{"formula": "Bi5Sb3", "sg": "R3m", "xc": "HSE06", "theoretical E_gap [eV]": 0.00}
{"formula": "BaNi2P2O8", "sg": "R-3", "case": "+1% biaxial strain in the (10-10) plane", "xc": "r2SCAN", "theoretical E_gap [eV]": 3.13}
{"formula": "Ga₄AlBN₆", "sg": "Cm, #8", "xc": "HSE06@PBE", "theoretical E_gap [eV]": 3.83}
{"formula": "Ni2GeSi", "sg": "Pmm2", "xc": "PW91", "theoretical E_gap [eV]": 0.00}
{"formula": "Cd₃STe₂", "sg": "Cm, #8", "case": "+2.4% biaxial strain in the (001) plane, other dimensions held", "xc": "HSE06@PBE", "theoretical E_gap [eV]": 0.82}
{"formula": "NbAsO5", "sg": "P4/nmm", "case": "+2% uniaxial strain along [110]", "xc": "PBE0@PBE", "theoretical E_gap [eV]": 5.89}
{"formula": "V₂WC₃", "sg": "P6̄2c, #190", "case": "on the lattice of V2WN3", "xc": "LAK", "theoretical E_gap [eV]": 0.00}
{"formula": "Ni3CuBi2", "sg": "P-6m2", "xc": "AM05", "theoretical E_gap [eV]": 0.00}
{"formula": "In₄Ga₃BN₈", "sg": "Pm, #6", "xc": "HSE06@PBE", "theoretical E_gap [eV]": 1.27}
{"formula": "MgCoAsCl", "sg": "P3m1", "xc": "PBEsol", "theoretical E_gap [eV]": 0.00}
{"formula": "MnP-type FeAs", "sg": "Pnma", "case": "at 5 GPa", "lab value": "FeAs (Pnma) at ambient pressure: band gap = 0 eV (metallic, no gap)", "xc": "LDA", "theoretical E_gap [eV]": 0.00}
{"formula": "TiTaCSi", "sg": "R3m", "xc": "RPBE", "theoretical E_gap [eV]": 0.00}
{"formula": "Ga₃AsP₂O₁₂", "sg": "C2, #5", "case": "-0.8% biaxial strain in the (100) plane", "xc": "HSE06@PBE", "theoretical E_gap [eV]": 5.92}
{"formula": "Ge₂ZrHfO₆", "sg": "Pmm2, #25", "xc": "LDA", "theoretical E_gap [eV]": 1.45}
{"formula": "VNbS₄", "case": "two-dimensional (2D) nanosheet", "xc": "WC", "theoretical E_gap [eV]": 0.00}
{"formula": "NbMo3S8", "sg": "Pmm2", "case": "-1.2% biaxial strain in the (010) plane", "xc": "PBE+D3(BJ)", "theoretical E_gap [eV]": 0.00}